We ran r2SCAN on VCr5Rh6 [Immm] and found that its atomic volume is 13.6 Å^3/atom.
When MgTiRhAl [#216] is calculated with r2SCAN, the atomic volume is 15.1 Å^3/atom.
When SrSn [#62] is calculated with r2SCAN, the atomic volume is 34.8 Å^3/atom. Experimentally, SrSn (Cmcm) has a volume of 33.92 Å³/atom (diffraction).
When Fe<sub>3</sub>Pt<sub>4</sub>Ga [#47] is calculated with r2SCAN, the atomic volume is 14.1 Å^3/atom.
We ran r2SCAN+U on Sr5Pu5O18 [P-1] and found that its atomic volume is 15.1 Å^3/atom.
We ran r2SCAN+rVV10 on C<sub>13</sub>H<sub>14</sub>O<sub>4</sub> [#2] and found that its atomic volume is 9.4 Å^3/atom.
We ran r2SCAN on body-centered cubic elemental mercury and found that its atomic volume is 27.0 Å^3/atom. Measurements on Hg (P21/c) find a volume of 45.13 Å³/atom (diffraction).
When PbSnPoSe [#160] is calculated with r2SCAN+rVV10, the atomic volume is 31.5 Å^3/atom.
When C15H15N3O3S [P-1] is calculated with r2SCAN+rVV10, the atomic volume is 9.6 Å^3/atom.
When W<sub>4</sub>Mn<sub>3</sub> [#191] is calculated with r2SCAN, the atomic volume is 14.2 Å^3/atom.
When Ti2CoAg [P4/mmm] is calculated with r2SCAN, the atomic volume is 15.2 Å^3/atom.
We ran r2SCAN on Au5Al [Cmmm] and found that its atomic volume is 17.0 Å^3/atom.
We ran r2SCAN on Ni9Ga2As [P4/mmm] and found that its atomic volume is 11.1 Å^3/atom.
When Y5Ag4Al [P4/mmm] is calculated with r2SCAN, the atomic volume is 23.8 Å^3/atom.
We ran r2SCAN on Mg14VGa [Amm2] and found that its atomic volume is 21.4 Å^3/atom.
When cerium oxyselenide [#164] is calculated with r2SCAN, the atomic volume is 20.0 Å^3/atom.
We ran r2SCAN on InMnS5Sr2 [Cmc2_1, #36] and found that its atomic volume is 23.8 Å^3/atom.
We ran r2SCAN+U on RaNi<sub>3</sub>V<sub>2</sub>O<sub>8</sub>(OH)<sub>2</sub> [#166] and found that its atomic volume is 11.8 Å^3/atom.
When Sc<sub>4</sub>BiAsSe<sub>2</sub> [#10] is calculated with r2SCAN, the atomic volume is 22.1 Å^3/atom.
We ran r2SCAN on B2 PdZn and found that its atomic volume is 13.9 Å^3/atom. When PdZn (P4/mmm) is measured, the volume is 14.06 Å³/atom (diffraction).
We ran r2SCAN+rVV10 on BaAg<sub>2</sub>IrBr<sub>8</sub> [#2] and found that its atomic volume is 28.3 Å^3/atom.
We ran r2SCAN on YNi4Zn [F-43m] and found that its atomic volume is 13.4 Å^3/atom.
When EuY<sub>4</sub>S<sub>5</sub> [#166] is calculated with r2SCAN, the atomic volume is 21.8 Å^3/atom.
When AgZnGa<sub>6</sub> [#12] is calculated with r2SCAN, the atomic volume is 18.2 Å^3/atom.